DFT results

crystal; symmetry; system; theory; remark; result; lab value
51R-SiC; R3m; +2.4% uniaxial strain along [0001]; r²SCAN; -; average transverse strain -0.164 %; -
FeO6PtSr2; R-3, rhombohedral; at the lattice parameters of Ca2FePtO6; PBEsol; -; net magnetic moment μ 0.39 μ_B/atom; -
FeLaO3; Imma, orthorhombic; -; vdW-DF2; -; "DOS within ~0.2 eV of E_F 0.561 states/eV per atom; electron spin polarization in an energy window around E_F -50.90 %; largest local magnetic moment (spin contribution) 3.184 μB"; FeLaO3 (orthorhombic perovskite, Pnma): ordered moment = 4.6 μB (for Fe)
NiAs-type ScTe; P63/mmc; -; PBEsol+SOC; -; DOS within ~0.2 eV of E_F 0.857 states/eV per atom; -
C4TaZr4; I4/m, tetragonal; -; r²SCAN; -; ΔH_f -0.92 eV atom⁻¹; -
ordered Rb0.5K2.5P; P3m1, trigonal; -; PBEsol+D3(BJ); -; ΔH_f -0.28 eV atom⁻¹; -
HfTaSnS6; Cm; -; HSE06; -; computed energy gap 0.00 eV; -
ordered Hf0.5Zr0.5V3Ge2; Amm2, orthorhombic; -1.2% (001) biaxial strain; r²SCAN; -; "E(ε) − E(0) 4.508 meV per atom; half-trace of the in-plane stress tensor (compression negative) -3.848 GPa"; -
Rb2Li2HfTe4; C2/m; -; PET-OMat-S (machine-learned potential); -; mean atomic volume 32.0 A^3/atom; -
Sc2TlSe; R3m; -; PBEsol; -; "DOS within ~0.2 eV of E_F 0.643 states/eV per atom; Fermi velocity averaged over the Fermi surface 3.494 10⁵ m/s"; -
C5H10N2O6; P21, monoclinic; at 8 gigapascals; rVV10; "doubtful: the cell isn't fully relaxed; without LO-TO splitting"; highest optical phonon frequency at Γ 3548 cm⁻¹; -
monoclinic wolframite NbO4Sc; -; -; PBEsol; -; bulk elastic modulus 174 GPa; -
CGa4I6O; R3m, rhombohedral; at 1 gigapascals; LDA; -; mean atomic volume 29.5 A^3/atom; -
GaHg3Sr; I4mm, tetragonal; -; HSE06; doubtful: it includes the strain energy of another functional's geometry; ΔH_f -0.36 eV atom⁻¹; -
H2SSr2; P-3m1, trigonal; -; vdW-DF-cx; -; "elastic constant C13 27.16 GPa; elastic constant C33 79.92 GPa; elastic constant C44 32.50 GPa; ν_H 0.226; longitudinal wave speed c_L in a polycrystal 4.942 km s⁻¹; polycrystalline transverse sound velocity 2.942 km s⁻¹"; -
PSi; P63mc, hexagonal; -; OFR2; doubtful: it includes the strain energy of another functional's geometry; relative energy vs. the Cmc21 polymorph 216.1 meV per atom; -
C10H10Br2CdN6O2; P-1, triclinic; at the lattice parameters of C10H10Cl2CdN6O2; rVV10; doubtful; harmonic mean of the directional hole effective masses 1.600 m_e; -
Hf3Si3N8; R3; +1.5% biaxial strain in the (0001) plane; AM05; -; conduction-band effective mass 0.92 m_e; -
Sr4AuAg3; Pmm2; -; vdW-DF2; -; DOS within ~0.2 eV of E_F 0.625 states/eV per atom; -
RuPt2AgAl4; R-3m; -; MACE-MPA-0 (machine-learned potential); -; "elastic constant C44 28.73 GPa; ν_H 0.411; longitudinal wave speed c_L in a polycrystal 4.594 km s⁻¹; polycrystalline transverse sound velocity 1.783 km s⁻¹; Θ_D (elastic) 246.1 K"; -
Ba3CaO6Sr2; C2, monoclinic; -; MACE-MPA-0+D3(BJ) (machine-learned potential); -; mean atomic volume 18.6 A^3/atom; -
CuNi5Sb2; I4/mmm, tetragonal; -; r2SCAN+rVV10; -; DOS within ~0.2 eV of E_F 0.871 states/eV per atom; -
Se4W3; R-3, rhombohedral; -; r²SCAN; -; "mass density 9.320 g/cc; mean NN distance 2.560 angstrom; a-axis length 9.723 angstrom; c lattice constant 11.33 angstrom; mean distance between the tungsten site and the 9 closest atoms 2.653 angstrom"; -
AgHgIS; Pmma, orthorhombic; (001)-plane biaxial strain: +2.4%, cell clamped out of plane; WC; -; harmonic mean of the directional hole effective masses 1.468 m_e; -